Calculated properties

ordered Hf0.25Ti0.75Si (space group Pmmm, No. 47) (+4.5% shear strain between [001] and [100]) was studied in PBEsol, where its mean nearest-neighbour (NN) spacing equals 2.569 angstrom, its minimum first-shell distance around Si equals 2.535 angstrom and its longest Si bond length in the first coordination shell equals 2.895 angstrom.
PtNi3SiGe3 (space group Pm, No. 6) was studied in MACE-MPA-0 (machine-learned potential), where its bulk modulus equals 139 GPa.
Li4CoF7 (space group F-43m) (+1.5% biaxial strain in the (001) plane, other dimensions held) was studied in PBE (remark: doubtful), where its max. atomic spin moment ms equals 3.131 μ_B.
Within revPBE+D3(BJ), Sn5Ge11 (space group P3m1) (at 2 GPa) is found to have a mean atomic volume of 25.5 Å³ per atom.
AlBNAs (space group P3m1, No. 156) was studied in rev-vdW-DF2, where its density of states within about 0.2 eV of the Fermi energy equals 0.128 states/eV per atom.
Within PBEsol, ScIn3O6 (space group R3) (-1% uniaxial strain along [0001]) is found to have a theoretical minimum direct energy gap of 2.247 eV.
Within PBE, Mg2Zn2S3Se (space group P1) (Cm order with 50% unlike pairs) (remark: doubtful: it relaxed to a cell whose proportions differ from the given one's by over 8%) is found to have a total energy with respect to the Cm configuration with 58% unlike-atom pairs of -1.748 meV atom⁻¹.
Within PET-OMAD-S+D3(BJ) (machine-learned potential), Mg3ZnO4 (space group Cmmm) is found to have a total energy with respect to the Pmmm structure of 0.85 meV atom⁻¹.
Al2Cu (space group P-3m1, No. 164) was studied in PBE, where its density of states within about 0.2 eV of the Fermi energy equals 0.244 states/eV per atom and its mean Fermi speed equals 10.07 10⁵ m/s.
Within PBE, Li3LaPAs (space group P3m1, No. 156) is found to have a lattice parameter a of 4.294 angstrom, a lattice constant c of 6.964 angstrom, a ρ_calc of 3.966 g/cm^3 and a mean nearest-neighbour (NN) spacing of 2.665 angstrom.
Ga4Al2P3Sb3 (space group P-4m2, No. 115) (-1.2% uniaxial strain along [110]) was studied in SevenNet-0 (machine-learned potential), where its E_strain equals 0.492 meV atom⁻¹ and its uniaxial stress σ (positive in tension) equals -0.514 GPa.
Within GW (G0W0@PBEsol), w-BN (space group P63mc) is found to have a theoretical electronic band gap of 6.74 eV. In the lab, BN (phase not stated) shows a band gap of 6.4 eV (300 K, indirect).
Within r2SCAN+D3(BJ), ordered Sc0.75Al0.25N (space group Pm, No. 6) is found to have an average electron effective mass of 0.57 m_0.
Within PBEsol, Pb2TiSnO6 (space group Amm2, No. 38) is found to have a mean atomic volume of 13.1 Å³ per atom.
Within PBEsol, cubic BaZrO3 (space group Pm-3m, No. 221) is found to have a theoretical electronic band gap of 3.11 eV. Experiment gives it a band gap of 5.0 eV (perovskite, powder, optical spectroscopy).
Within r2SCAN, Sn3GeSi2N8 (space group Pm, No. 6) (+0.75% biaxial strain in the (100) plane) is found to have a longest Ge bond length in the first coordination shell of 1.887 angstrom and a strain component in the direction normal to (100) of -0.576 %.